Calculated properties

GGA-PBEsol predicts that BeCu2Ni2Lu (Cmmm) has an energy of formation of -0.33 eV per atom. r²SCAN gives Be2BO2(BO3) (Ima2) a shear modulus of 82 GPa and a Young's modulus of 208 GPa. HSE gives SnZn2P2Te (I-4m2) a calculated least direct gap of 1.32 eV. r2SCAN+rVV10 predicts that CH2BN (Pmm2) has a shear modulus of 57 GPa and a Young's modulus of 140 GPa. r²SCAN predicts that MoOF4 (P4/n) has a shear modulus of 9 GPa and a Young's modulus of 21 GPa. r2SCAN+rVV10 gives KB4N4 (P-6m2) a contrast of the reflectance between polarisations at 1550 nm of 88 points. phonons alone in r2SCAN, at 300 K gives Zr2N (P4_2/mnm) (spin-orbit: if heavy) a phonon-limited resistivity at 300 K in r2SCAN, with any correction for spin-orbit coupling of 27.26 μΩ cm and a mean free path of electrons at 300 K in r2SCAN, with any correction for spin-orbit coupling of 5.8 nm. r²SCAN predicts that MoTi3C4 (I4/mmm) has a bulk modulus of 290 GPa. r2SCAN+rVV10 predicts that Y3Au3Sb4 (I-43d) (temperature: 300) has a lattice thermal conductivity in its best direction at 300 K by the Boltzmann equation in r2SCAN of 1.57 W/(m K), a mean lattice thermal conductivity with one isotope of each element at 300 K by the Boltzmann equation in r2SCAN of 1.61 W/(m K), a share of the heat-carrying phonons' scattering that is by four-phonon collisions at 300 K by the Boltzmann equation in r2SCAN of 5.0 %, a free path beyond which half of the heat is carried at 300 K by the Boltzmann equation in r2SCAN of 51.0 nm, a lattice thermal conductivity along a at 300 K by the Boltzmann equation in r2SCAN of 1.57 W/(m K) and a lattice thermal conductivity along b at 300 K by the Boltzmann equation in r2SCAN of 1.57 W/(m K). r²SCAN predicts that pyrochlore V2Y2O7 has a volume of 11.4 Å³ per atom. r²SCAN gives RbGeSbO5 (Pna2_1) a volume of 15.3 Å³ per atom. Experiment gives RbGeSbO5 (Pna21) a volume of 15.07 Å³/atom (diffraction). Boltzmann equation in r2SCAN+U gives TiPtO4 (Cmmm) (temperature: 300) a mean lattice thermal conductivity at 300 K by the Boltzmann equation in r2SCAN+U of 29.85 W/(m K), a lattice thermal conductivity in its worst direction at 300 K by the Boltzmann equation in r2SCAN+U of 19.07 W/(m K), a ratio of the best direction's lattice thermal conductivity to the worst's at 300 K by the Boltzmann equation in r2SCAN+U of 2.62, a mean width of the phonons, as a share of their frequency, at 300 K by the Boltzmann equation in r2SCAN+U of 1.77 % and a share of the lattice thermal conductivity that is tunnelling between modes at 300 K by the Boltzmann equation in r2SCAN+U of 1.25 %. MPB, on r2SCAN with the gap of HSE06 predicts that NbCu3Te2S2 (Cmm2) has a least pitch of two waveguides at 1310 nm of 1066 nm. r2SCAN+U gives Li2MnF6 (R3) (remark: the magnetic order is undecided) a net moment of 0.33 μB per atom. r²SCAN gives Ni5Ge3 (C2/c) a highest zone-centre line's slope with pressure of 3.28 cm⁻¹ per GPa, a highest zone-centre line's Grüneisen parameter of 1.84, a highest Raman-active line's slope with pressure of 3.28 cm⁻¹ per GPa, a least Grüneisen parameter of a zone-centre line above 50 cm⁻¹ of 1.35, a bulk modulus under hydrostatic pressure of 177 GPa and a highest vibration at Γ, without the longitudinal shift of 315 cm⁻¹. Boltzmann equation in the hybrid HSE06 predicts that RhCrF6 (P312) (temperature: 300) (remark: without scattering by spins) has a mean lattice thermal conductivity in HSE06 at 300 K of 17.5 W/(m K), a lattice thermal conductivity in its worst direction at 300 K by the Boltzmann equation in HSE06 of 15.10 W/(m K) and a ratio of the best direction's lattice thermal conductivity to the worst's at 300 K by the Boltzmann equation in HSE06 of 1.47. r2SCAN, with independent particles predicts that Ni4CoW2 (C2/m) (gap: HSE06, wavelength: 365, period: 100, width: 30, height: 150) has a film's refractive index n at 365 nm of 3.09 and a film's extinction coefficient k at 365 nm of 3.96. r2SCAN with independent particles and HSE06's gap gives Hf4Rb4Ge3O16 (P1) (gap: HSE06, wavelength: 420, thickness: 500) a spread of the onset of absorption between polarisations of 0.09 eV, an absorption coefficient at 420 nm of 0.00 per μm, a limiting solar efficiency of a film 500 nm thick of 0.0 %, an electronic permittivity by independent particles of 2.64 and a Abbe number of 42.7. r²SCAN predicts that the (10-13) surface of Sc3Pt2AuSnSb2 (P3m1) (remark: may be polar) has a surface energy of 1.38 J/m². HSE predicts that Bi3RuO7 (P-1) has a net moment of 0.00 μB per atom. r2SCAN with independent particles and HSE06's gap predicts that Sr2PdO3 (Immm) has a spread of the onset of absorption between polarisations of 0.26 eV, an electronic permittivity by independent particles of 4.59, a limiting solar efficiency of a film 500 nm thick of 1.9 % and an absorption coefficient at 589 nm of 0.00 per μm. r²SCAN gives BaLaScZrO6 (P21) (remark: without LO-TO splitting) a top optical phonon of 738 cm⁻¹. G0W0@r2SCAN gives ZrLu3N4 (Cmmm) (start: r²SCAN) a lifetime of electrons at 2 eV by G0W0 of 6.2 fs, an inelastic mean free path of electrons at 2 eV by G0W0 of 4.0 nm, a lifetime of holes at 2 eV by G0W0 of 32.8 fs, an inelastic mean free path of holes at 2 eV by G0W0 of 15.2 nm and an inelastic mean free path of electrons at 5 eV by G0W0 of 1.5 nm. r²SCAN predicts that BaSeF(11-1) (C2/m) (remark: perhaps lowered by a distortion) has a surface energy of 0.28 J/m².